Calculated properties

compound; space group; method; remark; result; experimental value
rhombohedral Bi₃Cd₂In₄; R-3m, No. 166; r²SCAN; -; "ρ_calc 8.54 g/cm^3; cohesive energy per atom 2.05 eV/atom; density of states at the Fermi level 0.397 per eV per atom"; -
triclinic B₄Ba₃O₁₇Si₄; P-1, No. 2; r²SCAN; -; E_f -3.0 eV/atom; -
tetragonal GaO₄V₂; I4₁md, No. 109; r²SCAN+U; -; "ρ_calc 5.33 g/cm^3; formation energy with respect to competing phases -61 meV/atom"; -
FeNbBr6; C2; r²SCANh; -; "E_g (r2SCANh) 1.34 eV; E_g,dir − E_g (r2SCANh) 0.08 eV"; -
hexagonal BePTi; P6₃/mmc, No. 194; r²SCAN; -; E_f -0.7 eV/atom; -
monoclinic AgAuBr₄; C2/c, No. 15; HSE06; -; computed energy gap 1.5 eV; -
cubic CuH₃Sr; Pm-3m, No. 221; r²SCAN; -; cell volume per atom 10 Å³/atom; -
Rb3La(O2)3; P-62m; HSE06; -; "computed direct band gap 3.64 eV; ρ_calc 3.54 g/cm^3; formation energy with respect to competing phases 221 meV/atom"; -
orthorhombic B₈Mo₇Ta₄; Immm, No. 71; PBE; -; "ρ_calc 11.11 g/cm^3; formation energy with respect to competing phases 29 meV/atom; cohesive energy per atom 7.23 eV/atom; density of states at the Fermi level 0.36 per eV per atom"; -
orthorhombic ordered ZrBr₀.₅Cl₁.₅; Pnma, No. 62; HSEsol; -; cell volume per atom 24 Å³/atom; -
cubic double perovskite BaBiO₃; -; r²SCAN+rVV10; -; "ρ_calc 7.93 g/cm^3; cohesive energy per atom 4.71 eV/atom; density of states at the Fermi level 0.04 per eV per atom"; BaBiO3 (orthorhombic): density 7.88 g/cm³
K2SnS3; Cmc21; r²SCAN; -; computed energy gap 2.7 eV; -
monoclinic Fe₃Li₄NiO₈; C2, No. 5; r²SCAN; -; cell volume per atom 9 Å³/atom; -
TiCl3; P-1; r²SCAN+rVV10; -; cell volume per atom 26 Å³/atom; TiCl3 (R-3): volume 24.04 Å³/atom (diffraction)
tetragonal Be₂F₆Mn; I-42m, No. 121; r²SCAN+U; the magnetic order is undecided; "maximum on-site magnetic moment 4.11 μ_B; magnetization 0.00 T; min(E_non-FM) − E_FM 0.0 meV per magnetic atom"; -
monoclinic CdO₆Pb₂Te; P2₁/c, No. 14; PBE; -; cell volume per atom 15 Å³/atom; -